Computed values

Crystal & Space group & System & Method & Remark & Result & experiment \\
\hline
AlSi2TaO8 & I-4m2, no. 119 & - & DFT-PBEsol & - & atomic volume 9.7 Å^3/atom & - \\
rhombohedral BN & - & - & rVV10 & - & bulk elastic modulus 136 GPa & bulk modulus 33.4 GPa (rhombohedral, energy-dispersive XRD) \\
barium titanium tin oxide (Ba2TiSnO6) & P4/mmm, no. 123 & biaxially strained by +2% in the (100) plane & DFT-PBEsol & - & atomic volume 13.7 Å^3/atom & - \\
TiWC2 & Pmm2 & - & DFT (r2SCAN) & - & atomic volume 10.7 Å^3/atom & - \\
NiPt3Pd2Au2 & Fmm2 & - & AM05 & - & total magnetic moment per atom 0.17 μB per atom & - \\
potassium silver iodide (K2AgI3) & P-3m1, no. 164 & - & DFT-PBEsol & - & atomic volume 36.4 Å^3/atom & K2AgI3 (Pnma): volume 38.52 Å³/atom (diffraction) \\
intermetallic TiIrCo2 & P4/mmm, no. 123 & biaxially strained by +0.5% in the (110) plane & DFT (r2SCAN) & - & length of lattice vector a 3.665 Å; unit-cell parameter c 3.682 Å; calculated density 12.02 g/cm³; avg. NN distance rNN 2.581 Å; minimum distance from Co to its nearest neighbors 2.581 Å; distance from cobalt to the furthest atom in its first coordination sphere 2.602 Å & - \\
intermetallic NiFe & R-3m, no. 166 & - & MACE-MPA-0 (machine-learned potential) & - & energy difference ΔE with respect to the C2/m phase 34.91 meV/atom & - \\
intermetallic PtNi3Cu2Al4 & P3m1, no. 156 & - & PET-OMat-S (machine-learned potential) & - & second-order elastic constant C44 40.70 GPa & - \\
CdHgSeTe & R3m & - & PET-OMat-S (machine-learned potential) & - & lowest q = 0 optical phonon frequency ν_opt (minus sign if imaginary) 27.77 1/cm & - \\
HfNiSi4 & R-3m & - & DFT-PBEsol & - & calculated density 6.347 g/cm³; avg. NN distance rNN 2.369 Å; length of lattice vector a 3.670 Å; unit-cell parameter c 23.52 Å; ⟨d⟩ from the Hf site to its 8 NNs 2.734 Å & - \\
ordered PbS0.5Se0.5 & - & two-dimensional crystal, same cell size and shape as Sn2SSe & HSE06@PBE & doubtful: the k-points may have missed a band edge, or a crossing of bands & valence band maximum below the vacuum level 4.35 eV & - \\